DFT results

| Crystal | Space group | Case | Method | Remark | Result | experiment |
|---|---|---|---|---|---|---|
| orthorhombic LaSi6 | Cmcm | - | PET-OMat-S (machine-learned potential) | - | bulk elastic modulus 82 GPa | - |
| tetragonal BaCaTiNbO6 | P4mm | at 10 GPa | DFT-PBEsol | - | DOS at EF 0.193 states/eV per atom | - |
| orthorhombic WVO4 | Cmmm | -0.5% isotropic strain within the (010) plane | DFT-PBE | - | longest O bond length in the first coordination shell 2.025 Å; out-of-plane strain normal to (010) 0.189 % | - |
| orthorhombic RuGe2 | Cmce | -1% isotropic strain within the (001) plane | PET-MAD-S 1.6 (machine-learned potential) | - | E_strained − E_unstrained 1.623 meV/atom; mean biaxial stress (tension positive) -1.629 GPa | - |
| tetragonal BiOBr | P4/nmm | +1.6% biaxial strain in the (001) plane | PBE+D3(BJ) | - | theoretical energy gap 2.02 eV | unstrained BiOBr (P4/nmm): band gap = 2.75 eV |
| CdMnSeTe | R3m | -1% uniaxial strain along [0001] | DFT (LDA) | not the ground state | magnetic moment 1.25 μ_B/atom | - |
| Zn2SeTe | P3m1 | - | MACE-MPA-0 (machine-learned potential) | - | V/N 26.7 A^3/atom | - |
| monoclinic Li2TaNbO6 | C2 | uniaxial strain ∥ [010]: -1% | PBE0@PBE | - | theoretical energy gap 6.46 eV | - |
| triclinic SnGeSi2O8 | P1 | -2.4% isotropic strain within the (001) plane | DFT-r2SCAN | - | theoretical energy gap 3.76 eV | - |
| orthorhombic PbMgSSe | Pmm2 | - | PET-OMat-S (machine-learned potential) | - | V/N 26.7 A^3/atom | - |
| ordered InSe0.5S0.5 | - | sheet | DFT-r2SCAN | - | reciprocal of the direction-averaged inverse hole effective mass 3.734 mₑ | - |
| monoclinic Li4H3O3Cl | P2_1/m | - | MACE-MPA-0 (machine-learned potential) | - | formation enthalpy -1.74 eV per atom | - |
| trigonal sulfur | P3_221 | - | r2SCAN+D3(BJ) | - | V/N 23.8 A^3/atom | S (Fddd): volume = 25.76 Å³/atom (298 K, diffraction) |
| tetragonal Ba2PbSnO6 | P4/mmm | +1.5% isotropic strain within the (001) plane | DFT-PBE | - | V/N 16.0 A^3/atom | - |
| monoclinic ordered PdGe0.5Si0.5 | P2_1/m | +2.25% isotropic strain within the (010) plane | DFT-PBEsol | - | longest Ge bond length in the first coordination shell 2.848 Å; out-of-plane strain normal to (010) -3.792 % | - |
| Sr2HfSnO6 | Fm-3m | - | HSE06@PBE | - | theoretical direct band gap 5.854 eV | - |
| trigonal W3MoSe7Te | P3m1 | - | GFN1-xTB (tight binding) | - | reciprocal of the direction-averaged inverse hole effective mass 0.851 mₑ; VRH shear modulus G 40.21 GPa; Young's modulus (Voigt–Reuss–Hill average) 97.36 GPa; C11 172.1 GPa; C12 16.04 GPa | - |
| monoclinic In2AlPAs2 | Cm | - | GW (G₀W₀@PBEsol) | - | theoretical energy gap 0.99 eV | - |
| rhombohedral ordered Ga0.5Al0.5Sb | R3m | - | DFT-PBE | doubtful | reciprocal of the direction-averaged inverse hole effective mass 0.089 mₑ | - |
| trigonal MgGeZnO3 | P3m1 | - | DFT-HSE06 | - | theoretical direct band gap 1.615 eV | - |
| trigonal TaMo3S5Se3 | P3m1 | +2% isotropic strain within the (0001) plane | rev-vdW-DF2 | - | magnetic moment 0.03 μ_B/atom | - |
| cubic Y2MnFeO6 | Fm-3m | at the lattice parameters of La2MnFeO6 | DFT-PBE | - | mean nearest-neighbor separation 2.085 Å; Y-site bond length averaged over the 12 nearest neighbours 2.751 Å | - |
| PdN6H12O4 | C2/m | on the lattice of NiN6H12O4 | r2SCAN+rVV10 | doubtful: the cells may be in different spin or electronic states, so their differences needn't come from the stated change | density of states within about 0.4 eV of the Fermi energy 0.222 states/eV per atom | - |
| orthorhombic PbSiC2 | Pmm2 | at 1 GPa | DFT (LDA) | - | V/N 14.6 A^3/atom | - |